{"compound": "B4 Mn1", "space_group": "Pnnm, no. 58", "system": "under uniaxial strain of +2.25% in the [100] direction", "method": "PET-OMat-S (machine-learned potential)", "mean atomic volume [Å³/atom]": 7, "experimental value": "unstrained B4 Mn1 (C2/m): volume = 7.33 Å³/atom (diffraction)"}
{"compound": "Ca2 Lu3 O8 Sc1", "space_group": "Cm, no. 8", "method": "HSE06", "calculated Eg (direct) [eV]": 4.869}
{"compound": "W8Pt", "space_group": "I4/mmm", "system": "at 16 GPa", "method": "AM05", "calculated bandgap energy [eV]": 0.0}
{"compound": "alpha-UH2O4", "system": "biaxially strained by +1% in the (100) plane", "method": "r2SCAN", "ε(0)": 9}